| Crystal | Space group | System | lab value | Functional | Remark | Result |
|---|---|---|---|---|---|---|
| ilmenite-type ZnTiO3 | R-3 | +2.25% uniaxial strain along [0001] | - | PET-OMat-S+D3(BJ) (machine-learned potential) | - | E_strain 3.036 meV/atom; stress along the uniaxial loading direction (positive for tension) 4.159 GPa |
| trigonal HfNb₃Si₂C₆ | #156 | - | - | HSE06 | - | B_0 199 GPa |
| orthorhombic MnFePt | #44 | - | - | PBEsol+DMFT | not the ground state | largest screened d-shell local moment in the paramagnetic phase 3.370 Bohr magnetons; largest unscreened (instantaneous) d-shell local moment 3.580 Bohr magnetons |
| orthorhombic IrGe | #62 | - | volume = 15.37 Å³/atom (diffraction) | PBEsol | - | average volume per atom 15.5 Å3/atom |
| orthorhombic Cu₂CdTiS₂Se₂ | #42 | - | - | PET-OMat-S (machine-learned potential) | - | G_VRH 17.34 GPa; E_VRH 47.78 GPa; Poisson's ratio (Voigt–Reuss–Hill average) 0.378; speed of sound (longitudinal, polycrystalline) 4.298 km/s; aggregate shear-wave velocity V_S 1.904 km/s; Debye temperature (elastic) 227.9 K |
| trigonal MgBeZnSe₃ | #156 | - | - | PBEsol | - | orientationally averaged effective hole mass (harmonic average) 0.334 m_e; G_VRH 24.04 GPa; E_VRH 63.71 GPa; C11 96.30 GPa; C12 40.25 GPa |
| CuAu-ordered CuInS2 | P-4m2 | -1% biaxial strain in the (001) plane | - | PET-MAD-S 1.6+D3(BJ) (machine-learned potential) | - | frequency of the lowest Γ-point optical mode (negative values denote imaginary frequencies) 60.04 1/cm |
| triclinic Na₂AgTlBr₃Cl₃ | #1 | - | - | r²SCAN+SOC | - | energy of mixing ΔE_mix (reference states: Na₂AgTlCl₆ and Na₂AgTlBr₆, both in space group R3) 5.016 meV/atom |
| orthorhombic MgYZn₂In | #22 | - | - | HSE06 | - | average volume per atom 21.2 Å3/atom |
| BaSrNi2O6 | Fm-3m | - | - | HSE06 | doubtful | B_0 126 GPa |
| B19 VPt | Pmma | - | VPt (P4/mmm): volume = 14.08 Å³/atom (diffraction) | PBEsol | - | average volume per atom 13.8 Å3/atom |
| Sc2InAlN4 | R-3m | +0.75% biaxial strain in the (0001) plane | - | HSE06 | - | computed direct gap E_g,dir 3.409 eV |